Simulation summary

At the DFT-LDA level, LiNbRhGa (F-43m) shows a formation energy of -0.55 eV per atom. According to MACE-MPA-0 (machine-learned potential), magnesium zinc indium oxide (MgZn2In2O6) (R3m, rhombohedral) has a lowest optical phonon at the zone centre (negative if imaginary) of 54.29 cm⁻¹. At the GGA-PBEsol level, Au2KCs3AsP (Pm, monoclinic) shows a hole mass (harmonic mean over directions) of 1.390 m_e, a shear modulus (Hill average) of 6.97 GPa, a Young's modulus (Hill average) of 18.64 GPa, a highest zone-centre vibration of the computed cell of 295.7 cm⁻¹, an energy of mixing from Cs3KAu2P2 and Cs3KAu2As2 in the Pm structure of 2.202 meV/atom and a Poisson's ratio (Hill average) of 0.338. At the HSE level, NiWO4 (P2/c) (-3% biaxial strain in the (100) plane) (remark: not the ground state) shows a volume of 10.4 Å³ per atom. In experiments on unstrained NiWO4 (P2/c), the volume is 10.65 Å³/atom (diffraction). According to optB86b-vdW+U, Zn2GaPN4 (I-4) has a hole mass (harmonic mean over directions) of 1.063 m_e. At the WC level, alpha-boron (-0.75% uniaxial strain parallel to [11-20]) shows a calculated band gap of 1.41 eV. Experimentally, unstrained B (phase not stated) has a band gap of 1.55 eV (298 K). According to r²SCAN, magnesium cadmium oxide (Mg3CdO4) (P3m1, trigonal) has a hole mass (harmonic mean over directions) of 1.283 m_e. According to r2SCAN+SOC, tantalum arsenide (I4_1md, tetragonal) (+0.5% uniaxial strain parallel to [001]) has a volume of 17.4 Å³ per atom. At the GGA-PBEsol level, RuNi2Zn3 (P4/mmm) (remark: without LO-TO splitting) shows a highest zone-center phonon of 251 cm⁻¹. According to HSE03, TiWS3Te (P3m1, trigonal) has a calculated band gap of 0.00 eV. At the HSE level, indium aluminum antimonide (InAlSb2) (R3m, rhombohedral) shows a calculated band gap of 1.07 eV. According to PBEsol on HSE06 bands with spin–orbit coupling, YSc2InN4 (I4/mmm) (remark: doubtful) has an electron mobility at 300 K (along c) of 51.60 cm²/(V s). According to revTPSS, Sc2CoRu2Ir intermetallic (C2/m, monoclinic) has a magnetic moment of 0.17 μB per atom. At the PET-OMAD-S (machine-learned potential) level, keutschite (Cu2AgAsS4) (remark: without LO-TO splitting) shows a highest zone-center phonon of 330 cm⁻¹. According to GGA-PBEsol, beryllium zinc sulfide (BeZnS2) (P-4m2, tetragonal) (under 6 GPa pressure) (remark: without LO-TO splitting) has a highest zone-center phonon of 608 cm⁻¹. At the PET-OMat-S (machine-learned potential) level, Al4Ga2N5As (Cm, monoclinic) shows an elastic Debye temperature of 610.5 K. According to HSE, Sc2SiAl (Pmma, orthorhombic) has a density of states within about 0.2 eV of the Fermi level of 0.603 states/eV per atom. At the GGA-PBEsol level, Ga2MgSeSTe2 (P1, triclinic) shows a volume of 27.4 Å³ per atom. At the r²SCAN level, WTaPd4 (P4/mmm) shows a resistivity times mean free path, ρλ (along c) of 12.60 10⁻¹⁶ Ω m². At the HSE level, barium nickelate (Pm-3m, cubic) shows a calculated band gap of 0.00 eV. According to GGA-PBEsol, Cs2SiAs2 (Ibam, orthorhombic) has a volume of 34.7 Å³ per atom. Experiment gives Cs2SiAs2 (Ibam) a volume of 35.06 Å³/atom (diffraction). At the HSE level, CaCu2Sn2 intermetallic (C2/m, monoclinic) shows a formation energy of -0.35 eV per atom. At the SCAN+rVV10 level, B1 calcia (under 4 GPa pressure) shows a volume of 13.3 Å³ per atom. Experiment gives CaO (Fm-3m) at ambient pressure a volume of 13.94 Å³/atom (298 K, diffraction). According to PET-MAD-S 1.6 (machine-learned potential), CuPd2In3 intermetallic (P4/mmm, tetragonal) has a lowest optical phonon at the zone centre (negative if imaginary) of 55.83 cm⁻¹. At the HSE level, SnSiGe2 (Pm, monoclinic) (-1% uniaxial strain parallel to [010]) shows a volume of 24.8 Å³ per atom. At the DFT-LDA level, cesium sodium hydride (CsNa2H3) (Immm, orthorhombic) shows a hole mass (harmonic mean over directions) of 0.911 m_e, a shear modulus (Hill average) of 12.77 GPa, a Young's modulus (Hill average) of 31.58 GPa, a Poisson's ratio (Hill average) of 0.237 and a longitudinal speed of sound in a polycrystal of 3.634 km/s. According to DFT-LDA, V2PdCu intermetallic (P4/mmm, tetragonal) has a volume of 12.6 Å³ per atom. According to rSCAN, Si (P21/m) has a calculated band gap of 0.40 eV. Experimentally, Si (diamond, Fd-3m) has a band gap of 1.11 eV (298 K). At the DFT-LDA level, RhCu4Al5 (P4/mmm) shows a calculated band gap of 0.00 eV. At the r²SCAN level, VGaO2 (R-3m) (remark: doubtful: the cells may be in different spin or electronic states, so their differences needn't come from the stated change; without LO-TO splitting) shows a highest zone-center phonon of 602 cm⁻¹. According to MACE-MPA-0 (machine-learned potential), HfVCN (P4/nmm, tetragonal) has a formation energy of -1.08 eV per atom. At the r²SCAN level, LiLu2AuO2Te2 (P-4m2) shows a volume of 19.1 Å³ per atom.